First-principles data

We ran PBE+D3(BJ) on the Ag2 As1 Pb1 Sr2 (11-20) surface [P-6m2, hexagonal] (9.4 Å thick) and found that its electron work function is 3.7 eV.
When a (100)-oriented film of Ge1 Si1 W1 (thickness ~8 Å, C replacing the outermost Ge atoms) is calculated with DFT-LDA, the electron work function is 5.0 eV.
We ran DFT (PBEsol) on a (111)-oriented film of diberyllium boride (Be2B) (thickness ~11 Å, Sc replacing the outermost Be atoms) and found that its electron work function is 3.8 eV.
When a free-standing 2D crystal of 4H-niobium diselenide (2L) is calculated with r²SCAN+D3(BJ), the electron work function is 5.8 eV. Experimentally, NbSe2 (P63/mmc) has a work function of 5.9 eV.
When the L11 PtCu (10-10) surface [R-3m, rhombohedral] (6.3 Å thick) is calculated with DFT (PBE), the electron work function is 5.1 eV.
When the α-scandium (0001) surface (10.2 Å thick) is calculated with rSCAN, the electron work function is 3.8 eV. In experiments on Sc (hcp, P63/mmc), the work function is 3.5 eV.
We ran DFT (PBEsol) on the (110) surface of Ti2CuAl [Pmmm] (6.9 Å film) and found that its electron work function is 4.4 eV.
When the (100) surface of ε-Ag3Sn [Pmmn] (4.8 Å film) is calculated with r2SCAN meta-GGA, the electron work function is 4.4 eV.
When the (11-20) surface of HfZrCN [R3m] (8.2 Å film) is calculated with DFT (PBE), the electron work function is 3.1 eV.
When the Ba1 Mg2 Tl1 (110) surface [Fm-3m, cubic] (8.1 Å thick) is calculated with PBE+D3(BJ), the electron work function is 3.1 eV.
We ran DFT (PBE) on the Pt6 S1 Te5 (010) surface [Cm, monoclinic] (11.7 Å thick) and found that its electron work function is 4.8 eV.
We ran r2SCAN meta-GGA on the La1 P2 Ru2 (101) surface [I4/mmm, tetragonal] (7.5 Å thick) and found that its electron work function is 4.7 eV.
We ran PBEsol+D3(BJ) on a free-standing 2D crystal of Cu2 Sb2 Se5 [P-3m1, trigonal] (1L) and found that its electron work function is 4.7 eV.
We ran r2SCAN meta-GGA on the D023 zirconium trialuminide (100) surface [I4/mmm, tetragonal] (10.0 Å thick) and found that its electron work function is 4.3 eV. When ZrAl3 (phase not stated) is measured, the work function is 3.31 eV (1400 K, approximate).
We ran DFT (PBE) on the Fe2 Mn1 Ni3 (110) surface [Pmmm, orthorhombic] (8.1 Å thick) and found that its electron work function is 4.6 eV.
When the (100) facet of barium disulfide (BaS2) [Cmmm, orthorhombic] (6.5 Å thick) is calculated with DFT (PBE), the electron work function is 3.6 eV.
We ran r²SCAN+rVV10 on the Mg1 Ni1 (110) surface [Pm-3m, cubic] (8.5 Å thick) and found that its electron work function is 3.9 eV.
We ran r2SCAN meta-GGA on a free-standing 2D crystal of hafnium ditelluride (HfTe2) [P-3m1, trigonal] (3L) and found that its electron work function is 4.9 eV.
We ran r2SCAN meta-GGA on the (001) surface of Sn [Cmce] (6.5 Å film) and found that its electron work function is 4.3 eV. Experiment gives Sn (β, I41/amd) a work function of 4.39 eV (photoelectric threshold).
We ran revPBE on the Ag1 Co1 (11-20) surface [R-3m, rhombohedral] (9.5 Å thick) and found that its electron work function is 3.7 eV.
We ran r²SCAN+SOC on a (10-10)-oriented film of niobium nitride (NbN) (thickness ~8 Å, Ta replacing the outermost Nb atoms) and found that its electron work function is 4.1 eV.
When a sheet of TaMo3Se8 [Cm] (2 layers) is calculated with r²SCAN+D3(BJ), the electron work function is 5.5 eV.
We ran WC on the Al2 Si2 Sr1 (11-20) surface [P-3m1, trigonal] (6.3 Å thick) and found that its electron work function is 3.8 eV.
When the (110) surface of Heusler Ni2MnSn [Fm-3m] (6.3 Å film) is calculated with DFT (PBE), the electron work function is 4.3 eV.
We ran r2SCAN meta-GGA on the Ni1 Pt1 Si2 (110) surface [P4mm, tetragonal] (9.2 Å thick) and found that its electron work function is 4.9 eV.
We ran DFT (PBE) on the As1 P1 Ta2 (010) surface [Imm2, orthorhombic] (5.1 Å thick) and found that its electron work function is 4.5 eV.
When the C3 Nb1 Ta2 (001) surface [Immm, orthorhombic] (18.9 Å thick) is calculated with DFT (PBEsol), the electron work function is 4.3 eV.
We ran PBE+D3 on the Bi1 Cu1 (11-20) surface [P6_3/mmc, hexagonal] (8.7 Å thick) and found that its electron work function is 4.2 eV.
We ran r2SCAN meta-GGA on a (111)-oriented film of cobalt (Co) (≈10-Å-thick layer) (remark: doubtful: a missing or small moment may come from starting with too little spin, or none) and found that its electron work function is 5.2 eV.
When a (001)-oriented film of Au2 Ti1 (thickness ~13 Å, Pd replacing the outermost Au atoms) is calculated with DFT (PBEsol), the electron work function is 4.9 eV.
When the B2 In1 Mn2 (100) surface [Cmmm, orthorhombic] (4.3 Å thick) is calculated with rev-vdW-DF2 (remark: doubtful), the electron work function is 4.7 eV.
We ran DFT (PBEsol) on the tetragonal rutile vanadium dioxide (100) surface (4.5 Å thick) and found that its electron work function is 5.4 eV. When VO2 (P21/c) is measured, the work function is 4.81 eV.